Within r2SCAN meta-GGA, SnNi2Er [No. 194] is found to have an atomic volume of 17.1 Å^3/atom. Within r2SCAN meta-GGA, AcIr2P [Cmcm] is found to have an atomic volume of 19.4 Å^3/atom. Within r2SCAN meta-GGA, Y2UO6 [P-3m1] is found to have an atomic volume of 12.8 Å^3/atom. Mo2SeCl2 [No. 63] was studied in r2SCAN+rVV10, where its atomic volume equals 22.7 Å^3/atom. Within r2SCAN meta-GGA, CuHfSi [No. 62] is found to have an atomic volume of 15.0 Å^3/atom. Within r2SCAN meta-GGA, Be4LaKN4 [No. 125] is found to have an atomic volume of 12.6 Å^3/atom. Within rev-vdW-DF2, Y2NBr2 [R-3m] is found to have an atomic volume of 22.2 Å^3/atom. Within vdW-DF3-opt2, CsAuAs4O6 [P6/mmm] is found to have an atomic volume of 18.9 Å^3/atom. Mn2OF2 [No. 164] was studied in r2SCAN+rVV10, where its atomic volume equals 11.5 Å^3/atom. Within r2SCAN+rVV10, Y3SbAs2 [No. 164] is found to have an atomic volume of 26.1 Å^3/atom. Within r2SCAN meta-GGA, Lu2BaO4 [No. 62] is found to have an atomic volume of 14.8 Å^3/atom. Within r2SCAN meta-GGA, ordered Sr0.5Ca0.5TiO3 [No. 26] is found to have an atomic volume of 11.6 Å^3/atom. RuAsSe [P21/c] was studied in r2SCAN+rVV10, where its atomic volume equals 17.6 Å^3/atom. Within optB86b-vdW, TaPbF9 [No. 15] is found to have an atomic volume of 14.6 Å^3/atom. Within DFT (PBEsol), Al6ThSmLa [No. 183] is found to have an atomic volume of 22.4 Å^3/atom. CoScSb [No. 216] was studied in r2SCAN meta-GGA, where its atomic volume equals 18.9 Å^3/atom. TlBaPbF5 [Ama2] was studied in r2SCAN meta-GGA, where its atomic volume equals 21.0 Å^3/atom. Within r2SCAN meta-GGA, Zn3S2Cl2 [No. 8] is found to have an atomic volume of 22.6 Å^3/atom. NiErGe2 [No. 63] was studied in DFT (PBEsol), where its atomic volume equals 16.9 Å^3/atom. Experiment gives NiErGe2 (Immm) a volume of 17.06 Å³/atom (293 K, diffraction). Bi2PbO6 [No. 162] was studied in r2SCAN meta-GGA, where its atomic volume equals 16.1 Å^3/atom. Within r2SCAN meta-GGA, AcCuSn [P63/mmc] is found to have an atomic volume of 27.4 Å^3/atom. Within r2SCAN+rVV10, ZnBa2P2 [No. 72] is found to have an atomic volume of 28.2 Å^3/atom. Bi2GaNi2 [No. 164] was studied in r2SCAN meta-GGA, where its atomic volume equals 21.5 Å^3/atom. Within r2SCAN meta-GGA, PdYSi3 [No. 107] is found to have an atomic volume of 17.2 Å^3/atom.